First-principles data

A (11-20)-oriented surface of WC-type MoC (7.2 Å thick film) was studied in PBEsol, where its surface energy equals 3.7 J m-2. Within PBEsol, the (11-20) surface of L11 NiCu [R-3m] (6.2 Å film) is found to have a surface energy of 2.4 J m-2. A sheet of WS2 [P63/mmc] (1 layer) was studied in rev-vdW-DF2, where its hole conductivity effective mass (directional harmonic mean) equals 0.417 m_0. Within PBE, a (010)-oriented surface of HfPtSi2 [Pmc2_1] (20.4 Å thick film) is found to have an average nearest-neighbor distance ⟨dNN⟩ of 2.556 Å, a separation of the film's two opposite outermost atomic planes of 19.52 Å and a minimum interatomic distance of 2.467 Å. Measurements on InSe (P63/mmc) find a band gap of 1.28 eV. β-InSe [P63/mmc] was studied in rVV10, where its calculated electronic band gap equals 0.0 eV. Within PBE, a neutral magnesium vacancy (4-fold site) in MgGa2O4 [R3m] (supercell size: 28 atoms) is found to have a total spin magnetic moment of the cell of 2 Bohr magnetons and a highest spin moment of any atom of 0.550 Bohr magnetons. Within PBE, Cd8Zn3HgS2Se10 [P1] is found to have a me* of 0.06 m_0. Within LDA, a (100)-oriented surface of PbSn4Se5 [I4/mmm] (8.5 Å thick film) is found to have an electron affinity (EA) of 4.0 eV.